Measurements on V3Ge (Pm-3n) find a volume of 13.69 Å³/atom (diffraction). We ran DFT (PBE) on A15-type V3Ge and found that its atomic volume is 13.6 A^3/atom. Experiment gives CaF2 (Fm-3m) at ambient pressure a volume of 13.58 Å³/atom (diffraction). We ran DFT (PBE) on fluorite CaF2 (pressurized to 4 GPa) and found that its atomic volume is 13.4 A^3/atom. When orthorhombic ordered Si0.5Ge0.5 (space group Pmma) (-1.5% biaxial strain parallel to (001)) is calculated with Tersoff (force field), the atomic volume is 20.9 A^3/atom. In the lab, Mo (Im-3m) shows a volume of 15.59 Å³/atom (diffraction). We ran PBE+SOC on Mo (space group Im-3m) and found that its atomic volume is 15.8 A^3/atom. When GaP (F-43m) is measured, the volume is 20.24 Å³/atom (diffraction). We ran PET-OMat-S (machine-learned potential) on GaP and found that its atomic volume is 20.9 A^3/atom. Experiment gives BaCu2Se2 (I4/mmm) a volume of 21.52 Å³/atom (diffraction). When tetragonal BaCu2Se2 (space group I4/mmm) is calculated with CHGNet 0.3.0 (machine-learned potential), the atomic volume is 21.9 A^3/atom. When AlBP2 (space group P-4m2) (at 15 GPa) is calculated with r2SCAN meta-GGA, the atomic volume is 14.3 A^3/atom. When trigonal AlBNP (space group P3m1) (pressurized to 2 GPa) is calculated with DFT (PBEsol), the atomic volume is 11.3 A^3/atom. In experiments on unstrained SrS (Fm-3m), the volume is 27.14 Å³/atom (diffraction). We ran DFT-LDA on NaCl-type SrS ([111] axis strained uniaxially by +1.2%) and found that its atomic volume is 25.8 A^3/atom. Experimentally, unstrained NaIn (Fd-3m) has a volume of 24.63 Å³/atom (diffraction). When B32 NaIn (+1.2% biaxial strain parallel to (001)) is calculated with MACE-MPA-0 (machine-learned potential), the atomic volume is 26.0 A^3/atom. Experiment gives LaRh3B (Pm-3m) a volume of 15.42 Å³/atom (diffraction). We ran DFT-LDA on perovskite-type LaRh3B and found that its atomic volume is 14.8 A^3/atom. Measurements on unstrained WC (P-6m2) find a volume of 10.32 Å³/atom (diffraction). When hexagonal WC ([0001] axis strained uniaxially by -2.4%) is calculated with DFT (PBE), the atomic volume is 10.3 A^3/atom. Experiment gives CaMg2Sb2 (P-3m1) at ambient pressure a volume of 28.51 Å³/atom (diffraction). When trigonal CaMg2Sb2 (space group P-3m1) (pressurized to 3 GPa) is calculated with PET-OMAD-S (machine-learned potential), the atomic volume is 25.9 A^3/atom. We ran DFT (PBEsol) on rhombohedral WVC2 (space group R3m) and found that its atomic volume is 11.9 A^3/atom. Experiment gives ZrN (Fm-3m) a volume of 11.99 Å³/atom (diffraction). When B1 ZrN is calculated with DFT (PBE), the atomic volume is 12.2 A^3/atom. Measurements on Cu (Fm-3m) at ambient pressure find a volume of 11.81 Å³/atom (diffraction). We ran SCAN on Cu (space group Fm-3m) (at 1.5 GPa) and found that its atomic volume is 11.3 A^3/atom. In experiments on unstrained LiZnP (F-43m), the volume is 16.08 Å³/atom (diffraction). When LiZnP (space group F-43m) (-0.5% uniaxial strain along [001]) is calculated with DFT-LDA, the atomic volume is 14.6 A^3/atom. When InAlNSb (space group P3m1) is calculated with DFT (PBE), the atomic volume is 22.1 A^3/atom. When InAl2P2Sb (space group P3m1) is calculated with DFT (PBEsol), the atomic volume is 24.5 A^3/atom. In the lab, SiO2 (P3221) shows a volume of 12.58 Å³/atom (298 K, diffraction). When β-cristobalite SiO2 (space group I-42d) is calculated with PET-OMAD-S (machine-learned potential), the atomic volume is 15.2 A^3/atom. Experiment gives unstrained ZnTe (F-43m) a volume of 28.22 Å³/atom (diffraction). We ran DFT (PBEsol) on ZnTe (-1% biaxial strain parallel to (110)) and found that its atomic volume is 27.6 A^3/atom. In the lab, unstrained SiC (F-43m) shows a volume of 10.35 Å³/atom (diffraction). We ran PBE+D3(BJ) on beta-SiC (+1% biaxial strain parallel to (001)) and found that its atomic volume is 10.4 A^3/atom. We ran DFT (PBEsol) on tetragonal Ta2Si (space group I4/mcm) (pressurized to 4 GPa) and found that its atomic volume is 15.5 A^3/atom. When trigonal CaZn2N2 (space group P-3m1) is calculated with DFT (PBEsol), the atomic volume is 12.1 A^3/atom.